{"formula": "monoclinic WAl4", "sg": "Cm", "xc": "GGA-PBE", "volume [Å³/atom]": 16.2}
{"formula": "calciotantite (CaTa4O11)", "xc": "LDA", "electronic permittivity": 5.18}
{"formula": "antiferroelectric orthorhombic lead hafnate", "xc": "HSE06, corrected for spin-orbit coupling", "calculated least direct gap [eV]": 3.61, "experimental value": "band gap = 3.4 eV (perovskite, optical measurement)"}
{"formula": "titanium tin carbide MAX phase", "xc": "LDA", "bulk modulus [GPa]": 158, "experimental value": "bulk modulus = 152 GPa (MAX phase)"}
{"formula": "GdRh2Si2", "sg": "I4/mmm", "xc": "BLYP", "spin moment of Gd [μB]": 6.98}
{"formula": "delafossite CuGaO2", "sg": "R-3m", "xc": "HSE06+D3", "remark": "without LO-TO splitting", "highest zone-center phonon [cm-1]": 751, "experimental value": "highest zone-centre phonon = 729 cm⁻¹ (rhombohedral delafossite, Raman spectroscopy)"}
{"formula": "FeB-type LaSi", "sg": "Pnma", "xc": "rev-vdW-DF2", "formation energy [eV/atom]": -0.75, "experimental value": "formation enthalpy = -130 kJ/mol (298 K)"}
{"formula": "hexagonal BaV6O11", "sg": "P63/mmc", "xc": "B3LYP", "volume [Å³/atom]": 11.2}
{"formula": "cubic NdB6 (neodymium hexaboride)", "sg": "Pm-3m", "xc": "revPBE+D3", "volume [Å³/atom]": 9.8, "experimental value": "volume = 10.05 Å³/atom (diffraction)"}
{"formula": "hexagonal Nd3Ni13B2", "sg": "P6/mmm", "xc": "LAK", "remark": "4f moments left out", "spin moment of Ni [μB]": 0.77}
{"formula": "α-aluminum oxyhydroxide", "xc": "r2SCAN0", "elastic constant C33 [GPa]": 264, "elastic constant C44 [GPa]": 105, "elastic constant C66 [GPa]": 138}
{"formula": "V2GeC MAX phase", "xc": "revPBE+D3", "elastic constant C33 [GPa]": 334, "elastic constant C44 [GPa]": 187, "elastic constant C66 [GPa]": 91.5}